DFT results

According to rMS-RPBEl, SnSiAs$_2$ in I$\bar{4}$2d, #122 has a volume of 24.1 Å³ per atom.

At the DFT (PBEsol) level, AlGa$_3$O$_6$ in R3, #146 (biaxial ε$_∥$ = +3%, (0001) plane) shows a calculated smallest direct gap of 2.803 eV. Experiment gives Al0.5Ga1.5O3 (alloy, monoclinic beta, C2/m) a band gap of 5.15 eV (film, XPS energy loss onset).